RuRhCo₄ (C2/m) | BEEF-vdW | net moment: 1.41 μB per atom
MnFe5Co2 (Pmmm) | vdW-DF2 | net moment: 2.17 μB per atom
CrWO₄ (P-1) | DFT-r2SCAN | net moment: 0.50 μB per atom
Fe₃RhPt₂ (P3m1), in the Ru₃RhPt₂ lattice | DFT-PBEsol | net moment: 1.45 μB per atom
TiAu₅As (P4/mmm) | DFT-r2SCAN | net moment: 0.14 μB per atom
Hf3VS2Se6 (P3m1) | DFT (LDA) | net moment: 0.09 μB per atom
IrCo₄Ni₂ (R3m), -3% isotropic strain within the (0001) plane | DFT-PBEsol | net moment: 1.10 μB per atom
CoPd (R-3m), at a pressure of 12 GPa | MN15-L | net moment: 1.12 μB per atom [experiment: CoPd (alloy, Fm-3m) at ambient pressure: saturation moment per atom 1.165 μB (magnetic induction)]
MnFePtNi₉ (P4mm), (001) biaxial strain, ε∥ = -3.6%, ε⊥ = 0 | DFT-PBEsol | net moment: 0.86 μB per atom
MnBi2AlO6 (R3) | BEEF-vdW | net moment: 0.40 μB per atom
CuBa2Fe2N3 (C2/c) | DFT-r2SCAN | net moment: 0.00 μB per atom
Sr2ErPt4Ga3 (P-4m2) | DFT-PBEsol | net moment: 0.27 μB per atom
Co6IrPt (P4/mmm) | DFT-r2SCAN | net moment: 1.64 μB per atom
Mn₂CoSi (F-43m) | rSCAN | net moment: 2.08 μB per atom
NiGeO₃ (R32), R32 atomic arrangement with 88% mixed pairs | DFT-PBEsol (remark: not the ground state) | net moment: 0.40 μB per atom
CuCo₅ (C2/m) | DFT (LDA) | net moment: 1.28 μB per atom
Nb2Co (P-3m1) | DFT-PBEsol | net moment: 0.34 μB per atom
TaV₂MoO₆ (R3), +1.6% isotropic strain within the (0001) plane | DFT-PBEsol (remark: doubtful: the cells may differ in a second way, such as a distortion that only some of them made, so their differences needn't come from the stated change) | net moment: 0.31 μB per atom
L12 Fe₃Ge, +1% uniaxial deformation along [001] | SCAN+rVV10 | net moment: 1.93 μB per atom [experiment: unstrained Fe3Ge (cubic, Pm-3m): saturation moment per atom 1.65 μB]
TiFe2B4 (Immm), on the lattice of TiIr2B4 | DFT-PBEsol | net moment: 0.44 μB per atom
FeBr₄ (I-42m) | PBEsol+SOC | net moment: 0.80 μB per atom
Co₅Ru₄ (I4/mmm), in the Co₅Pt₄ lattice | rSCAN | net moment: 1.38 μB per atom
CoNi7 (Fm-3m), -1% biaxial strain in the (001) plane | DFT-PBEsol | net moment: 0.74 μB per atom
Ni8PdAu3 (P-6m2) | DFT (LDA) | net moment: 0.32 μB per atom
layered perovskite Sr₂VO₄, -1.5% isotropic strain within the (001) plane | mBEEF | net moment: 0.14 μB per atom
Fe₅Co₆In (Immm), +0.8% isotropic strain within the (001) plane | DFT-r2SCAN | net moment: 2.08 μB per atom
L12 Ni₃Ge (Pm-3m), in the Mn₃Ge lattice | DFT-PBEsol | net moment: 0.00 μB per atom
UPb₃ (P4/mmm) | DFT (LDA) | net moment: 0.00 μB per atom
VWO₄ (Pmn2₁) | DFT-r2SCAN | net moment: 0.36 μB per atom
MnAlGe (Pmmn), spins up-down-up-down | SOGGA | net moment: 0.00 μB per atom [experiment: MnAlGe (Cu2Sb type, P4/nmm): saturation moment per atom 0.567 μB (spontaneous moment)]
C16H24Br4CuN2 (C2) | DFT-r2SCAN | net moment: 0.02 μB per atom
CrCoF6 (R-3) | vdW-DF-cx | net moment: 0.12 μB per atom